Calculated properties

## TiTaGe<sub>2</sub> (Pmm2), +2% equibiaxial strain in (100)
DFT (PBE) results
density of states within about 0.2 eV of the Fermi level: 0.450 states/eV per atom
mean Fermi velocity: 5.736 10⁵ m/s

## ordered Ta<sub>1.5</sub>Nb<sub>0.5</sub>O<sub>5</sub> (Pm)
DFT (PBE) results
formation energy: -2.81 eV per atom

## Ag<sub>2</sub>Cu<sub>3</sub>NiSn<sub>2</sub> (Pm), -3.6% equibiaxial strain in (001)
DFT (PBE) results
strain normal to the (001) plane: 6.915 %

## ZrTaNb<sub>2</sub>N<sub>4</sub> (P2/m), at 2.5 gigapascals
LAK results
volume: 11.3 Å³ per atom

## ordered Si<sub>0.5</sub>Ge<sub>0.25</sub>Sn<sub>0.25</sub> (Cm)
DFT (PBEsol) results
lattice constant a: 21.18 Å
lattice constant b: 4.049 Å
lattice constant c: 6.696 Å
density: 4.295 g/cm³
mean distance to the nearest neighbour: 2.433 Å
β of the conventional cell: 90.05 °

## VNbO4 (Cmmm), +2% biaxial strain in the (100) plane, other dimensions held
DFT (PBE) results
mean distance to the nearest neighbour: 2.016 Å
shortest distance from V to its first shell of neighbours: 2.009 Å
longest distance from V to its first shell of neighbours: 2.100 Å

## chalcopyrite ZnSnAs2 (I-42d)
SevenNet-l3i5 (machine-learned potential) results
bulk modulus: 50 GPa

## InGaAlAs<sub>3</sub> (P3m1)
r²SCAN+D3(BJ) results
shear modulus (Hill average): 38.02 GPa
Young's modulus (Hill average): 96.72 GPa
elastic constant C11: 125.4 GPa
elastic constant C12: 48.29 GPa
elastic constant C13: 34.12 GPa

## CrZrCN (P4/mmm), at the lattice parameters of VZrCN
revTPSS results
net magnetic moment: 0.67 μB per atom

## δ-TaN (Fm-3m)
DFT (r2SCAN) results
density of states within about 0.2 eV of the Fermi level: 0.364 states/eV per atom
mean Fermi velocity: 10.29 10⁵ m/s

## ordered W<sub>0.5</sub>Mo<sub>0.5</sub>S<sub>0.5</sub>Te<sub>1.5</sub> (P3m1), [11-20]–[0001] shear strain: +1.2%
rVV10 results
energy relative to the unstrained cell: 0.168 meV/atom
shear stress: 0.185 GPa

## HfSnSSe<sub>3</sub>, nanosheet, at the lattice parameters of HfTiSSe<sub>3</sub>
DFT (r2SCAN) results
remark: doubtful
work function: 5.74 eV

## HfGeSi<sub>2</sub>O<sub>8</sub> (P1)
MACE-MPA-0 (machine-learned potential) results
bulk modulus: 204 GPa

## Ta<sub>2</sub>O<sub>5</sub> (Cmmm), +0.5% equibiaxial strain in (100)
PBE+rVV10L results
remark: doubtful
mean electron effective mass: 0.41 electron masses

## SiO<sub>2</sub> (P3<sub>1</sub>21), +2.4% equibiaxial strain in (0001)
DFT-LDA results
remark: without LO-TO splitting
highest zone-center phonon frequency: 1151 cm⁻¹
experimental value: unstrained SiO2 (P3221): highest zone-centre phonon 1157 cm⁻¹ (1.5 K, infrared reflectivity fit)

## LaAlO<sub>3</sub> (I4/mcm)
RPBE results
volume: 11.4 Å³ per atom
experimental value: LaAlO3 (Pm-3m): volume 11.08 Å³/atom (diffraction)

## Fe<sub>2</sub>CoPd (P4/mmm)
AM05 results
net magnetic moment: 1.87 μB per atom

## LiBiGe<sub>2</sub>O<sub>6</sub> (P4/mmm)
HSE03 results
calculated smallest direct gap: 3.145 eV

## HfS<sub>2</sub> (P2<sub>1</sub>/c)
DFT (PBE) results
mean distance from the S site to its first shell of neighbours: 2.612 Å

## Al6P5As (P3m1)
PW91 results
calculated smallest direct gap: 1.944 eV

## Cs2NaCoF6 (Fm-3m), -1.5% uniaxial strain along [111]
DFT (PBEsol) results
lattice constant a: 8.633 Å
density: 4.768 g/cm³
mean distance to the nearest neighbour: 2.206 Å
shortest distance from Co to its first shell of neighbours: 1.945 Å
longest distance from Co to its first shell of neighbours: 1.945 Å
mean transverse strain: 0.405 %

## SiC (Pmm2)
GFN1-xTB (tight binding) results
volume: 11.4 Å³ per atom
experimental value: SiC (R3m): volume 10.35 Å³/atom (diffraction)

## double perovskite Ba<sub>2</sub>ScNbO<sub>6</sub>, -0.8% equibiaxial strain in (001)
DFT (PBEsol) results
static dielectric constant: 49.0
experimental value: unstrained Ba2ScNbO6 (phase not stated): static permittivity 35.7 (ceramic, microwave)

## nichromite (NiCr<sub>2</sub>O<sub>4</sub>), +3% equibiaxial strain in (001)
DFT (PBEsol) results
volume: 10.1 Å³ per atom
experimental value: unstrained NiCr2O4 (Fd-3m): volume 10.24 Å³/atom (302 K, diffraction)

## CaTeO3 (P21/m)
DFT (PBEsol) results
volume: 15.2 Å³ per atom
experimental value: CaTeO3 (P-1): volume 16.45 Å³/atom (275 K, diffraction)

## PtSb<sub>2</sub> (P-3m1)
DFT (r2SCAN) results
formation energy: -0.36 eV per atom
experimental value: PtSb2 (Pa-3): formation enthalpy -161 kJ/mol (at 298 K, by direct synthesis calorimetry)

## InF<sub>3</sub> (R-3c)
PET-OMAD-S (machine-learned potential) results
volume: 15.3 Å³ per atom
experimental value: volume 15.19 Å³/atom (diffraction)

## Pb<sub>2</sub>WTeO<sub>8</sub> (I-4), at the lattice parameters of Ba<sub>2</sub>WTeO<sub>8</sub>
DFT (PBE) results
calculated smallest direct gap: 2.747 eV

## BiSbSe<sub>3</sub> (R3m)
DFT-LDA results
lowest optical phonon at the zone centre (negative if imaginary): 52.74 cm⁻¹

## MgZnO2 (Pmma), +2% biaxial strain in the (100) plane
PBE+D3(BJ) results
lattice constant a: 4.242 Å
lattice constant b: 3.559 Å
lattice constant c: 6.126 Å
density: 4.369 g/cm³
mean distance to the nearest neighbour: 2.041 Å
shortest distance from O to its first shell of neighbours: 2.033 Å

## AgCu<sub>2</sub>Al (F-43m)
DFT (PBEsol) results
density: 8.075 g/cm³
mean distance to the nearest neighbour: 2.596 Å
lattice constant a: 5.995 Å
mean distance from the Al site to its 8 nearest neighbours: 2.596 Å

## Ba<sub>2</sub>TiSnO<sub>6</sub> (Fm-3m), at 9 gigapascals
DFT (PBEsol) results
volume: 12.6 Å³ per atom